Computed values

formula; space group; system; measured; method; remark; result
YLuSi2O7; C2; -; -; PBEsol; without LO-TO splitting; highest optical phonon frequency at Γ 1070 cm-1
ordered GeSe0.5Te0.5; -; free-standing 2D crystal, biaxially strained in plane by +1.5%; -; r2SCAN+rVV10; -; valence band maximum below the vacuum level 4.5 eV
Li4GeCO6; C2, no. 5; 16 GPa; -; PBEsol; -; computed direct band gap 4.688 eV
titanium vanadium silicide TiVSi4; Amm2, no. 38; (010) biaxial strain, ε = +1.2%; -; PBEsol; -; "elastic strain energy 3.050 meV atom⁻¹; half-trace of the in-plane stress tensor (compression negative) 3.074 GPa"
Ga2PAs; P-4m2; on the lattice of Al2PAs; -; SevenNet-l3i5+D3(BJ) (machine-learned potential); -; "G_VRH 34.52 GPa; Young's modulus (Voigt–Reuss–Hill average) 89.24 GPa; elastic stiffness c11 125.4 GPa; elastic stiffness c12 31.48 GPa; elastic stiffness c13 56.92 GPa; elastic stiffness c33 104.2 GPa"
rhombohedral perovskite LaMnO3; -; -; volume = 11.80 Å³/atom (diffraction); MACE-MPA-0 (machine-learned potential); -; average volume per atom 13 Å³/atom
ordered Sc0.5In0.5N; R-3m, no. 166; -; -; PBE; -; average volume per atom 12 Å³/atom
Zn6STe5; P-4m2, no. 115; -; -; r2SCAN; -; mh* (harmonic average over directions) 0.256 m₀
Sn2STe; -; sheet, +4% biaxial strain in its plane; -; LAK; -; valence band maximum below the vacuum level 4.5 eV
β-K2SO4-type Ba2SiO4; -; (010) biaxial strain, ε = +1.5%; -; rigid-ion Morse (force field); -; "elastic strain energy 3.003 meV atom⁻¹; half-trace of the in-plane stress tensor (compression negative) 1.890 GPa"
ordered W0.25Mo0.75; P4/mmm, no. 123; (001) biaxial strain, ε = +0.75%; -; EAM (force field); -; average volume per atom 16 Å³/atom
hcp Cu; P63/mmc; -2.4% biaxial strain in the (11-20) plane; -; PBE; doubtful; elastic strain energy 9.835 meV atom⁻¹